Calculated properties

CdNiO2 in P3m1, (11-20) surface, 9.8 Å film by DFT (LDA) → calculated bandgap 0.00 eV
Ti5VN6(100) surface in C2/m, 18.8 Å slab by DFT (r2SCAN) → calculated bandgap 0.00 eV
WMo6(11-20) surface in R-3, 5.9 Å slab by DFT (r2SCAN) → calculated bandgap 0.00 eV
HfSiO4 in Pmmm by LAK → calculated bandgap 2.67 eV; vs experimental value: HfSiO4 (amorphous): band gap 6.0 eV
alpha-quartz-type BeF2 by HSE06@PBE → calculated bandgap 10.86 eV
Li2GeTeO6 in R3 by B3LYP → calculated bandgap 5.18 eV; vs experimental value: band gap 4.65 eV (powder, diffuse reflectance)
Sr3CdIn2Al6Sb3 in P31m by DFT-PBEsol → calculated bandgap 0.00 eV
Cd2GeSiO6 in P21/c by hybrid DFT (HSE06) → calculated bandgap 3.68 eV
Hg2SeTe(110) surface in Pmc21, 11.6 Å slab by HSEsol → calculated bandgap 0.92 eV
TaVP2 in Imm2 by rVV10 → calculated bandgap 0.00 eV
SnPbSTe(11-20) surface in R3m, 6.6 Å slab by HSEsol → calculated bandgap 0.78 eV
HfZrO4 in Pc by DFT (LDA) → calculated bandgap 3.81 eV
ilmenite-type NaNbO3 in R-3 by LAK → calculated bandgap 4.69 eV; vs experimental value: NaNbO3 (Pbcm): band gap 3.26 eV
Zn4SeS3 in Cm by HSE06@PBE → calculated bandgap 3.00 eV
InGaSSe in R3m, ultrathin sheet, N = 3 layers by HSE06@PBE → calculated bandgap 1.50 eV
L12 LuGa3(111) surface, 9.8 Å slab by DFT-PBE → calculated bandgap 0.00 eV; vs experimental value: bulk LuGa3 (Pm-3m): band gap 0 eV (a metal, no gap)